Measurements on Mg2SiO4 (Fd-3m) find a volume of 9.36 Å³/atom (diffraction). According to SevenNet-l3i5 (machine-learned potential), γ-Mg2SiO4 has a volume of 9.7 Å³/atom.

As measured, unstrained Si3N4 (amorphous) has a band gap of 5.0 eV (approximate value). At the DFT (PBEsol) level, beta-Si3N4 (space group P63/m, no. 176) (uniaxial ε_[0001] = -1.5%, ε⊥ = 0) shows a computed band gap of 4.40 eV.

According to DFT (PBE), Zr3Si2 (space group P4/mbm, no. 127) has a volume of 18.8 Å³/atom.

At the HSE03 level, LiMnSnO4 (space group Pmc21, no. 26) (spins antiparallel between neighbouring (001) planes) shows a computed band gap of 2.35 eV.

According to r2SCAN meta-GGA, rock-salt VC (space group Fm-3m) (remark: without LO-TO splitting) has a highest zone-center phonon frequency of 528 cm-1.

According to HSE03, Sc3InAlN5 (space group Cm, no. 8) (at the lattice parameters of Sc3GaAlN5) has a computed smallest direct gap of 2.253 eV.

According to DFT (PBEsol), LiCuO2 (space group C2/m, no. 12) has a lowest optical phonon at the zone centre (negative if imaginary) of 160.7 cm⁻¹.

At the r2SCAN meta-GGA level, a sheet of WNBr (remark: doubtful) shows a work function of 5.27 eV.